At the PBE+D3 level, a two-dimensional structure of BiSbI6 (space group R3) (1 layer) shows a VBM depth below vacuum of 6.20 eV. At the HSE06@PBE level, a sheet of PbFI (space group P4/nmm) (1 layer) shows a VBM depth below vacuum of 7.12 eV. According to GGA-PBEsol, the (11-20) Al2SrSi2 surface (space group P-3m1) (6.3 Å film) has a work function Φ of 3.85 eV. At the optB88-vdW level, a two-dimensional structure of SnGeHf2O6 (remark: doubtful) shows a CBM depth below vacuum of 2.65 eV. At the LDA level, Ga2AlIn3N6 (space group P31m) shows an a of 5.734 Å and a c-axis length of 5.443 Å. According to PBE+D3(BJ), WSSe (space group R3m) has a calculated E_g of 0.83 eV. When WSSe (R3m) is measured, the optical gap is 1.77 eV (film, 1 layer, 295 K, micro-photoluminescence peak). At the LDA level, the (001) Sn2AgLi2 surface (space group I4_1/amd) (19.8 Å film) shows a near-Fermi-level density of states (DOS, window half-width ≈ 0.2 eV) of 0.386 states/eV per atom. According to GGA-PBE, Ga substituting for Ti (site 1 of 3) in ZrTi3O8 (space group Pm) (1 in 6) (remark: doubtful: it includes the strain energy of another functional's geometry) has a substitution energy of 6.30 eV. According to GGA-PBEsol, NbTaY2O8 (space group C2) has a harmonic mean of the directional hole effective masses of 1.797 m_0, a highest Γ-point phonon frequency of the simulation cell of 802.5 cm^-1 and an energy relative to the composition-weighted average of YTaO4 and YNbO4 in their C2/c forms of 0.087 meV atom⁻¹. At the LDA level, In2NP (space group P3m1) shows a calculated E_g of 0.00 eV. According to optB88-vdW, Au substituting for Ag in Na3AgIn2 (space group Fd-3m) (1 in 4) (remark: doubtful: it includes the strain energy of another functional's geometry) has a substitution energy of -0.56 eV. At the GGA-PBEsol level, Ti2LaKO6 (space group I-42m) (remark: doubtful) shows an average electron effective mass of 1.02 m_0.